First-principles data

According to PBE, a (001)-oriented surface of cuprostibite (Cu2Sb) (slab thickness = 6.1 Å) has a ⟨dNN⟩ of 2.618 Å, a distance between the top and bottom atomic planes of the slab of 3.992 Å and a minimum nearest-neighbour distance of 2.509 Å. At the PBE level, cubic Mn3Ga (space group Fm-3m) (remark: not the ground state) shows a density of states N(E) averaged over approximately EF ± 0.2 eV of 1.233 states/eV per atom, a mean Fermi velocity ⟨vF⟩ of 1.499 10⁵ m/s, a spin polarization near EF of 12.85 % and a highest spin magnetic moment among all atomic sites of 1.145 μ_B. As measured, Mn3Ga (D0_22, I4/mmm) has an ordered moment of 3.29 μB (for Mn, 2b site, total magnitude, tilted 21 deg from c-axis, neutron diffraction). At the PBE level, rock-salt MgO shows a volume per atom of 10 Å³ per atom. Experiment gives it a volume of 9.34 Å³/atom (296 K, diffraction). According to PBE, a neutral oxygen vacancy defect in tetragonal BaTi2As2O (space group P4/mmm) (supercell size: 24 atoms, reference: pure elements) (remark: doubtful: it includes the strain energy of another functional's geometry) has a formation energy of 5.4 eV. According to WC, Pd (space group Fm-3m) has a density of states N(E) averaged over approximately EF ± 0.2 eV of 2.132 states/eV per atom and a mean Fermi velocity ⟨vF⟩ of 2.972 10⁵ m/s. According to PBE, the (010) surface of Al6P4SbAs (space group Cm) (11.9 Å film) (remark: doubtful: it includes the strain energy of another functional's geometry) has a surface energy γ of 0.9 J/m2. According to PBEsol, the (0001) surface of corundum-type In2O3 (space group R-3c) (9.7 Å film) has a computed lowest direct band-gap energy E_dir of 1.446 eV. Experiment gives bulk In2O3 (cubic, Ia-3) a band gap of 2.8 eV. At the PBEsol+D3(BJ) level, the monoclinic SnSi2N4(010) surface (space group P21/m) (slab thickness = 4.6 Å) shows an electron affinity of 5.6 eV. At the PBEsol level, a substitutional boron impurity at the carbon site in trigonal Ti2CrCN2 (space group P-3m1) (1-in-4 replacement) shows a lattice constant a of 2.999 Å, a c-axis lattice parameter of 7.165 Å, a mean dopant-site bond length (CN = 6) of 2.156 Å and a change in average atomic volume of 1.035 %. According to PBE, the trigonal CaCuAlSb2(11-20) surface (space group P3m1) (slab thickness = 6.6 Å) has an E_vac − E_VBM of 3.9 eV. According to PBE, the L12 Zr3Al(111) surface (slab thickness = 10.1 Å) has a density of states N(E) averaged over approximately EF ± 0.2 eV of 1.500 states/eV per atom. According to r2SCAN+rVV10, neutral copper in an interstitial position in 1T-TiSe2 (space group P-3m1) (27-atom simulation cell, -3.6% equibiaxial strain parallel to (0001)) has a density of states N(E) averaged over approximately EF ± 0.4 eV of 0.322 states/eV per atom. At the PBEsol level, ThCr2Si2-type BaRu2As2 shows a density of states N(E) averaged over approximately EF ± 0.2 eV of 0.351 states/eV per atom. At the PBE level, tetragonal HfZrC2 (space group P4/mmm) (remark: doubtful: it includes the strain energy of another functional's geometry) shows a ΔH_mix relative to ZrC (Fm-3m) and HfC (Fm-3m) of 0.882 meV atom⁻¹. At the LDA+U level, orthorhombic Cu2WS2Se2 (space group Fmm2) shows a volume per atom of 21 Å³ per atom. At the PBE level, orthorhombic AlInGa4As6 (space group C222) shows a Voigt–Reuss–Hill shear modulus of 37.06 GPa, a VRH Young's modulus of 92.09 GPa, a highest phonon frequency at q = 0 for the cell used in the calculation of 349.0 cm-1, a ΔH_mix relative to InGa2As3 (I-4m2) and AlGa2As3 (I-4m2) of 0.702 meV atom⁻¹, a ν_VRH of 0.242 and a Vickers hardness (empirical model) of 5.597 GPa. According to PBEsol, tetragonal GaAlSb2 (space group P-4m2) has a volume per atom of 29 Å³ per atom. At the MACE-MPA-0 (machine-learned potential) level, orthorhombic Fe2PtPd (space group Pmmm) shows a Voigt–Reuss–Hill shear modulus of 80.54 GPa, a VRH Young's modulus of 211.3 GPa, a ν_VRH of 0.312, a longitudinal sound velocity vl (polycrystalline) of 4.915 km s⁻¹, a transverse wave speed cT in a polycrystalline solid of 2.571 km s⁻¹ and a Debye characteristic temperature from elastic data of 354.6 K. At the PBEsol level, a neutral tungsten vacancy defect in delta-WN (space group P-6m2) (36-atom simulation cell) shows a density of states N(E) averaged over approximately EF ± 0.4 eV of 0.421 states/eV per atom. According to LDA, neutral antisite phosphorus on the indium sublattice (site 3 of 4) in monoclinic In4Ga3P6As (space group Cm) (28-atom simulation cell) has a computed HOMO-LUMO gap of 0.055 eV. According to LDA, MnBi2S4 (space group R-3m) has a conduction-band effective mass of 0.22 m_0. According to r²SCAN, the tetragonal Ag2NiSn(100) surface (space group P4/nmm) (slab thickness = 6.3 Å) has a WF of 4.5 eV. According to rigid-ion Morse (force field), quartz-type GeO2 has a volume per atom of 17 Å³ per atom. Measurements on it find a volume of 13.53 Å³/atom (diffraction). According to PBEsol, the tetragonal BaNi2PAs(100) surface (space group I4mm) (slab thickness = 5.9 Å) has a ⟨dNN⟩ of 2.421 Å, a distance between the top and bottom atomic planes of the slab of 4.640 Å and a minimum nearest-neighbour distance of 2.142 Å.